rock-salt BaO [Fm-3m] by r2SCAN => volume 21.3 Å^3/atom
K8Ni2Mo3O16 [No. 5] by r²SCAN+U => volume 19.3 Å^3/atom
Li2MgTi2O6 [No. 12] by r2SCAN => volume 9.9 Å^3/atom
Li2FeGaO4 [I-42m] by HSE06 => volume 10.8 Å^3/atom
ErTmAu2 [No. 225] by PBE => volume 22.6 Å^3/atom
CaLuScO4 [No. 36] by PBEsol => volume 12.4 Å^3/atom
NiMnF6 [No. 225] by HSE06 => volume 13.6 Å^3/atom
Ni2FeS4 [No. 227] by r2SCAN => volume 16.0 Å^3/atom [observed: volume 15.14 Å³/atom (diffraction)]